First-principles data

Task: estimate the HSE06 hybrid DFT result for NaYZn2S4 in P-3m1, trigonal.
Answer: theoretical minimum direct band gap 3.32 eV and theoretical electronic band gap E_g with SOC included 2.95 eV

Q: What does HSE06 hybrid DFT give for Pb3TiO6 in Cmc2_1, orthorhombic?
A: The theoretical minimum direct band gap is 2.14 eV.

Q: What does PBE0 give for Li2CaLuMgAlN4 in P21/c?
A: The theoretical minimum direct band gap is 3.58 eV, the theoretical electronic band gap E_g with SOC included is 3.55 eV, the ρ is 4.96 g/cm^3 and the formation energy ΔE_cp relative to the most competing phases is 35 meV per atom.

Task: estimate the HSE06+D3 result for TlGaO2(OH)2 in Pmn2_1, orthorhombic.
Answer: theoretical minimum direct band gap 2.45 eV, theoretical electronic band gap E_g with SOC included 2.44 eV, ρ 7.61 g/cm^3 and formation energy ΔE_cp relative to the most competing phases 58 meV per atom

Task: estimate the r2SCAN meta-GGA result for NaAg3O4 in P2_1/c, monoclinic.
Answer: theoretical minimum direct band gap 0.60 eV

Task: estimate the HSE06 hybrid DFT result for MgZnGaBr7 in Cc, monoclinic.
Answer: theoretical minimum direct band gap 4.01 eV, ρ 3.47 g/cm^3 and formation energy ΔE_cp relative to the most competing phases 38 meV per atom

Q: What does HSE06 hybrid DFT give for BaTi2O5 in C2?
A: The theoretical minimum direct band gap is 4.21 eV and the theoretical electronic band gap E_g with SOC included is 3.68 eV.
In experiments on it, the band gap is 3.4 eV (single crystal, optical absorption edge).

Q: What does r2SCAN+U give for CuCoAl2O6 in R3, rhombohedral?
A: The theoretical minimum direct band gap is 1.46 eV.

Task: estimate the HSE06 hybrid DFT result for LiVSiS3 in P-31m, trigonal.
Answer: theoretical minimum direct band gap 3.63 eV

Q: What does HSE06 hybrid DFT give for K2Li2Zn3S5 in I-4, tetragonal?
A: The theoretical minimum direct band gap is 3.73 eV.

Task: estimate the HSE06 hybrid DFT result for RbInO2 in P3_121, trigonal.
Answer: theoretical minimum direct band gap 3.19 eV

Q: What does HSE06 hybrid DFT give for GaAl4As5 in Cmc21?
A: The theoretical minimum direct band gap is 2.27 eV and the theoretical electronic band gap E_g with SOC included is 2.14 eV.

Task: estimate the HSE06 hybrid DFT result for YAlHf2O7 in Cmcm, orthorhombic.
Answer: theoretical minimum direct band gap 5.46 eV and theoretical electronic band gap E_g with SOC included 5.41 eV

Task: estimate the HSE06 hybrid DFT result for Bi2HgO4 in C2/m, monoclinic.
Answer: theoretical minimum direct band gap 3.55 eV and theoretical electronic band gap E_g with SOC included 3.21 eV

Task: estimate the HSE06 hybrid DFT result for Hf5Ir2Cu3AlSn4 in Imm2, orthorhombic.
Answer: theoretical minimum direct band gap 0.38 eV and theoretical electronic band gap E_g with SOC included 0.36 eV

Q: What does HSE06 hybrid DFT give for Na2Ca2SiTe in R-3m, rhombohedral?
A: The theoretical minimum direct band gap is 1.36 eV.

Q: What does HSE06 hybrid DFT give for InGaZrSn4O13 in C2/m, monoclinic?
A: The theoretical minimum direct band gap is 3.35 eV and the ρ is 6.35 g/cm^3.

Task: estimate the HSE06 hybrid DFT result for Ti2SnO6 in P4_2/mnm, tetragonal.
Answer: theoretical minimum direct band gap 3.32 eV, theoretical electronic band gap E_g with SOC included 3.32 eV, ρ 5.27 g/cm^3 and formation energy ΔE_cp relative to the most competing phases 50 meV per atom

Q: What does HSEsol give for stannite Ag2CdGeSe4?
A: The theoretical minimum direct band gap is 0.81 eV, the ρ is 5.81 g/cm^3 and the formation energy ΔE_cp relative to the most competing phases is 0 meV per atom.

Q: What does HSE06 hybrid DFT give for MgCdSeS in P3m1, trigonal?
A: The theoretical minimum direct band gap is 2.42 eV and the theoretical electronic band gap E_g with SOC included is 2.29 eV.

Q: What does HSE06 hybrid DFT give for CdSe2O5 in P2_1/c, monoclinic?
A: The theoretical minimum direct band gap is 5.01 eV and the theoretical electronic band gap E_g with SOC included is 4.82 eV.

Task: estimate the HSE06 hybrid DFT result for anti-bixbyite Be3N2.
Answer: theoretical minimum direct band gap 4.58 eV, ρ 2.76 g/cm^3 and formation energy ΔE_cp relative to the most competing phases -1151 meV per atom
Experiment gives Be3N2 (Ia-3) a density of 2.71 g/cm³ (α, cubic, theoretical). Experiment gives Be3N2 (Ia-3) a band gap of 3.8 eV (film, ellipsometry).

Q: What does HSE06 hybrid DFT give for EuAg2NiC16N12 in Pm?
A: The theoretical minimum direct band gap is 2.00 eV.

Q: What does HSE06 hybrid DFT give for PrScS3 in Pnma (remark: 4f levels left out)?
A: The theoretical minimum direct band gap is 2.85 eV.

Task: estimate the r2SCAN+rVV10 result for SrPbSeS in P4/mmm, tetragonal.
Answer: theoretical minimum direct band gap 1.07 eV

Q: What does HSE06 hybrid DFT give for CoAl2VO6 in R3, rhombohedral?
A: The theoretical minimum direct band gap is 2.93 eV.

Task: estimate the HSE06 hybrid DFT result for LaDyO3 in Pnma, orthorhombic (remark: 4f levels left out).
Answer: theoretical minimum direct band gap 6.31 eV and theoretical electronic band gap E_g with SOC included 6.28 eV

Q: What does HSE06 hybrid DFT give for Cs4Co2VReN7 in P-1?
A: The theoretical minimum direct band gap is 1.70 eV.

Task: estimate the HSE06 hybrid DFT result for PrOI in P4/nmm, tetragonal (remark: 4f levels left out).
Answer: theoretical minimum direct band gap 4.87 eV and theoretical electronic band gap E_g with SOC included 4.36 eV

Q: What does r2SCAN meta-GGA give for CuHgTeBr in Pmma, orthorhombic?
A: The theoretical minimum direct band gap is 0.52 eV and the theoretical electronic band gap E_g with SOC included is 0.55 eV.

Q: What does HSE06 hybrid DFT give for KGd3MgHfO8 in P-42_1m, tetragonal?
A: The theoretical minimum direct band gap is 5.06 eV.

Task: estimate the HSE06+D3 result for Zn4(SH)S3Cl in Pmn21.
Answer: theoretical minimum direct band gap 3.27 eV, ρ 3.70 g/cm^3 and formation energy ΔE_cp relative to the most competing phases 12 meV per atom